First-principles data

PET-MAD-S 1.6+D3(BJ) (machine-learned potential) run on AsBrW (space group P63mc), two-dimensional crystal, thickness of 3 layers finished: cleaving energy = 0.5 J m-2
revTPSS run on ordered GaTe0.5Se0.5 (space group P63mc), two-dimensional crystal, thickness of 2 layers (remark: doubtful) finished: electron affinity χ = 3.8 eV
PBE run on alpha-F2Pb finished: cell volume per atom = 17 Å³ per atom [measured: volume 16.01 Å³/atom (diffraction)]
optB88-vdW run on vacancy-ordered double perovskite Rb2SnBr6 (space group Fm-3m) finished: calculated maximum gap around the Fermi energy = 2.032 eV, calculated highest occupied to lowest unoccupied eigenvalue gap = 1.218 eV
PBE run on CHfZr (space group Pmn21), substitutional tantalum impurity at the hafnium site (Ta_Hf), site fraction 1/8 finished: N(E) within ~0.4 eV of E_F = 0.594 states/eV per atom
HSE06@PBE run on thortveitite-type O7Si2Y2(110) slab, 10.7 Å slab finished: electron affinity χ = 1.7 eV
PBEsol run on ordered Zr0.5Ti0.5TeSe, two-dimensional crystal finished: lattice parameter along the a axis = 3.619 angstrom, lattice constant b = 6.445 angstrom, mean nearest-neighbour distance = 2.648 angstrom, vertical height h between the lowest and highest atoms = 3.765 angstrom, Se–neighbour distance averaged over the 3 closest atoms = 2.587 angstrom, Te–neighbour distance averaged over the 3 closest atoms = 2.836 angstrom
LDA run on ordered Ge0.5Si2.5N4 (space group I-4), neutral missing silicon atom (v_Si) (site 2 of 2), 28-atom cell, μ_i = μ_i(pure element) (remark: doubtful: it includes the strain energy of another functional's geometry) finished: defect formation enthalpy ΔH_f = 10.8 eV
PBEsol run on rock-salt PbTe (space group Fm-3m), neutral Pb vacancy, 32-atom cell, Te-rich finished: defect formation enthalpy ΔH_f = 1.5 eV
LDA run on thortveitite-type In2O7Si2(110) slab, 5.1 Å slab finished: E_surf = 1.2 J m-2
PBE run on CrS2 (space group I-42d), (110) surface, 7.2 Å film (remark: doubtful: the cells may differ in a second way, such as a distortion that only some of them made, so their differences needn't come from the stated change) finished: electron work function = 5.4 eV
PBEsol run on TiNbRu2 (space group Fm-3m), neutral Nb vacancy, 32-atom cell finished: N(E) within ~0.4 eV of E_F = 0.523 states/eV per atom
PBE run on CoIn2Ni (space group P4/mmm) finished: magnetization M = 0.1 Bohr magnetons per atom
PBE+D3(BJ) run on Br2Ca, neutral missing bromine atom (v_Br) in a sheet, 36 atoms/cell (remark: doubtful) finished: electron affinity χ = 3.6 eV
PBEsol run on C2NbV (space group R-3m) finished: N(E) within ~0.4 eV of E_F = 0.444 states/eV per atom
PBEsol run on Y2ScAlN4 (space group R3m), neutral Sc vacancy, 32-atom cell finished: net spin magnetic moment per cell = 1.096 μB, maximum local spin moment = 0.112 μB